Calculated properties

cubic Ca3Re4Ge4 (I-43m) was studied in GGA-PBEsol, where its density equals 8.42 g/cm³, its energy above competing phases equals 316 meV/atom and its states at Fermi level equals 0.64 per eV per atom. rhombohedral Zn3InAlO6 (R3m) was studied in a fit to the RPA's screening (on r²SCAN's bands), where its inverse range of the screening equals 1.42 Å⁻¹. Within PBEsol, with HSE06's band energies, orthorhombic ordered Mg0.75Cd0.25O (Cmmm) (carriers: electrons) is found to have an electron mobility from full matrix elements, along the best axis of 240 cm²/(V s), a weighted electron mobility, the mobility times the density-of-states mass to the power 3/2 of 39 cm²/(V s), a momentum relaxation time of electrons of 41 fs, a size of the Seebeck coefficient with 10¹⁸ electrons per cm³, by that model of 290 μV/K, an acoustic phonons' share of the electrons' resistance, to the nearest 5% of 0.00 % and an electrons' density-of-states mass on HSE06's bands of 0.31 mₑ. Within r²SCAN+rVV10, orthorhombic Sb2Se3 is found to have a bulk modulus of 27 GPa. Experiment gives it a bulk modulus of 30 GPa (powder, pressure-volume equation of state).